Computed values

GaSc$_{3}$O$_{6}$ [#146] by MACE-MPA-0 (machine-learned potential) -> volume 11.5 Å³ per atom
PtCu$_{3}$ [#10] by EAM (force field) (remark: doubtful: it relaxed to a cell whose proportions differ from the given one's by over 8%) -> volume 12.1 Å³ per atom
In2AlN2P [Cm] by SevenNet-0+D3(BJ) (machine-learned potential) -> volume 16.9 Å³ per atom
Ge$_{4}$Bi$_{3}$SbSe$_{10}$ [#6] by PET-OMat-S (machine-learned potential) -> volume 28.3 Å³ per atom
Nb$_{2}$GaC [#194] by MACE-MPA-0 (machine-learned potential) -> volume 14.8 Å³ per atom
CoPt2Ni [Cmmm] by EAM (force field) -> volume 12.8 Å³ per atom
wurtzite MgO [#186] by MACE-MPA-0 (machine-learned potential) -> volume 12.1 Å³ per atom; vs experiment: MgO (Fm-3m): volume 9.35 Å³/atom (300 K, diffraction)
ordered Cd$_{0.5}$Hg$_{0.5}$Te [#8] by DFT (PBEsol) -> volume 34.2 Å³ per atom
AlB2-type HfB2 [P6/mmm] by DFT (PBE) -> volume 10.0 Å³ per atom; vs experiment: volume 9.90 Å³/atom (diffraction)
PbSiGeC [I212121] by DFT (PBEsol) -> volume 18.9 Å³ per atom
K2NiF4-type Sr$_{2}$VO$_{4}$ by SevenNet-0 (machine-learned potential) -> volume 13.7 Å³ per atom; vs experiment: volume 13.22 Å³/atom (diffraction)
Si$_{3}$Ge$_{2}$Sn [#156] by SevenNet-l3i5 (machine-learned potential) -> volume 23.7 Å³ per atom
In$_{3}$Al$_{3}$Sb$_{4}$As$_{2}$ [#8] by DFT (PBE) -> volume 31.0 Å³ per atom
Hf3Zr3C2N4 [Amm2] by PET-MAD-S 1.6 (machine-learned potential) -> volume 12.2 Å³ per atom
Li6MnCl8 [Fm-3m] by MACE-MPA-0 (machine-learned potential) -> volume 18.9 Å³ per atom
γ-LiFeO$_{2}$ [#141] by rigid-ion Morse (force field) (remark: not the ground state) -> volume 8.4 Å³ per atom
ZrSn$_{3}$Se$_{7}$S [#8] by PBE+D3(BJ) -> volume 25.0 Å³ per atom
HfZrS2Se2 [C2] by DFT (PBEsol) -> volume 30.0 Å³ per atom
ordered Si$_{1.5}$Ge$_{0.5}$C [#119] by MACE-MPA-0 (machine-learned potential) -> volume 13.3 Å³ per atom
BeSiP$_{2}$ [#160] by PET-OMat-S (machine-learned potential) -> volume 16.8 Å³ per atom
ordered Sn$_{0.5}$Si$_{0.5}$O$_{2}$ [#3] by MACE-MPA-0 (machine-learned potential) -> volume 15.9 Å³ per atom
chalcopyrite CdGeAs$_{2}$ [#122] by r2SCAN+D3(BJ)-ATM -> volume 24.9 Å³ per atom
Ge$_{2}$SiC [#160] by DFT (LDA) -> volume 16.1 Å³ per atom
ilmenite AgBiO$_{3}$ by DFT (PBEsol) -> volume 14.4 Å³ per atom; vs experiment: volume 14.81 Å³/atom (diffraction)